BaMgPt$_2$Zn in No. 119 | DFT (PBEsol) (remark: without LO-TO splitting) | highest Γ-point phonon frequency: 277 cm-1
ZrSe$_5$ in No. 63, -2.4% axial strain in the [001] direction | PET-OMAD-S+D3(BJ) (machine-learned potential) (remark: without LO-TO splitting) | highest Γ-point phonon frequency: 300 cm-1
delafossite CuAlO2 in R-3m | DFT (PBEsol) (remark: without LO-TO splitting) | highest Γ-point phonon frequency: 752 cm-1 [measured: highest zone-centre phonon 767 cm⁻¹ (delafossite, powder, Raman spectroscopy)]
Hf$_2$ZrGa$_3$ in No. 65 | hybrid DFT (HSE06) (remark: without LO-TO splitting) | highest Γ-point phonon frequency: 220 cm-1
SrPdBi$_2$O$_6$ in No. 146 | SevenNet-l3i5 (machine-learned potential) (remark: without LO-TO splitting) | highest Γ-point phonon frequency: 487 cm-1
Ta$_2$WMo in No. 225 | DFT (PBEsol) (remark: without LO-TO splitting) | highest Γ-point phonon frequency: 223 cm-1
InNi$_2$Sn in No. 123 | DFT (PBEsol) (remark: without LO-TO splitting) | highest Γ-point phonon frequency: 196 cm-1
Ca$_2$Ru in No. 225 | DFT (PBEsol) (remark: without LO-TO splitting) | highest Γ-point phonon frequency: 194 cm-1
TiMoS$_4$ in No. 160 | DFT (LDA) (remark: without LO-TO splitting) | highest Γ-point phonon frequency: 447 cm-1
Cu$_2$HgTiS$_4$ in No. 121 | DFT (r2SCAN) (remark: without LO-TO splitting) | highest Γ-point phonon frequency: 408 cm-1
HfZr2Cu in P4/mmm, +1.6% biaxial strain in the (001) plane, other dimensions held | PET-OMat-S (machine-learned potential) (remark: without LO-TO splitting) | highest Γ-point phonon frequency: 165 cm-1
CuInAu$_2$Sn$_2$ in No. 160 | DFT (PBEsol) (remark: without LO-TO splitting) | highest Γ-point phonon frequency: 168 cm-1
W$_2$Ti$_2$S$_7$Se in No. 156 | r2SCAN+D3(BJ) (remark: without LO-TO splitting) | highest Γ-point phonon frequency: 427 cm-1
wurtzite cadmium(II) selenide in No. 186, under +1.12% shear between [1$\bar{1}$00] and [0001] | DFT (r2SCAN) (remark: without LO-TO splitting) | highest Γ-point phonon frequency: 184 cm-1
ScZrS in P4/nmm | SevenNet-0 (machine-learned potential) (remark: without LO-TO splitting) | highest Γ-point phonon frequency: 271 cm-1
CoNiTe$_2$O$_2$ in No. 99 | DFT (PBEsol) (remark: without LO-TO splitting) | highest Γ-point phonon frequency: 583 cm-1
cobalt monoboride in No. 194, in the unit cell of PtB | DFT (r2SCAN) (remark: without LO-TO splitting) | highest Γ-point phonon frequency: 633 cm-1
Ca$_2$CN$_2$Cl$_2$ in No. 12 | DFT (r2SCAN) (remark: without LO-TO splitting) | highest Γ-point phonon frequency: 2086 cm-1
Ba2Ga2TaNbO10 in P-1, +2.4% biaxial strain in the (001) plane | DFT (r2SCAN) (remark: without LO-TO splitting) | highest Γ-point phonon frequency: 877 cm-1
Al2CO in R-3m | DFT (PBEsol) (remark: without LO-TO splitting) | highest Γ-point phonon frequency: 759 cm-1
Rb$_4$BiAsSb$_4$ in No. 42 | DFT (r2SCAN) (remark: without LO-TO splitting) | highest Γ-point phonon frequency: 229 cm-1
SrNiBr$_6$ in No. 166 | DFT (PBEsol) (remark: without LO-TO splitting) | highest Γ-point phonon frequency: 260 cm-1
CrCuTe$_4$ in No. 10, biaxial ε$_∥$ = -1.5%, (100) plane | DFT (r2SCAN) (remark: without LO-TO splitting) | highest Γ-point phonon frequency: 246 cm-1
Ta3W2V in P4/mmm | SevenNet-l3i5 (machine-learned potential) (remark: without LO-TO splitting) | highest Γ-point phonon frequency: 232 cm-1
Ba4MgCd in P4/mmm | SevenNet-0 (machine-learned potential) (remark: without LO-TO splitting) | highest Γ-point phonon frequency: 147 cm-1
Ta$_2$W$_2$Ir in No. 139 | DFT (r2SCAN) (remark: without LO-TO splitting) | highest Γ-point phonon frequency: 196 cm-1
Co in R-3m | PET-OMat-S (machine-learned potential) (remark: without LO-TO splitting) | highest Γ-point phonon frequency: 260 cm-1
Nb3MoRu2 in Cmmm, +1.5% biaxial strain in the (001) plane, other dimensions held | DFT (PBEsol) (remark: without LO-TO splitting) | highest Γ-point phonon frequency: 235 cm-1
V5Ni in P2/m, +0.5% biaxial strain in the (001) plane | DFT (PBEsol) (remark: doubtful: it relaxed to a cell whose proportions differ from the given one's by over 8%; without LO-TO splitting) | highest Γ-point phonon frequency: 302 cm-1
TiTa$_2$C$_2$ in No. 71 | DFT (PBEsol) (remark: without LO-TO splitting) | highest Γ-point phonon frequency: 673 cm-1
Hg$_3$Be$_2$Se$_5$ in No. 160 | DFT (r2SCAN) (remark: without LO-TO splitting) | highest Γ-point phonon frequency: 556 cm-1
IrPt$_2$Sn in No. 123 | DFT (r2SCAN) (remark: without LO-TO splitting) | highest Γ-point phonon frequency: 187 cm-1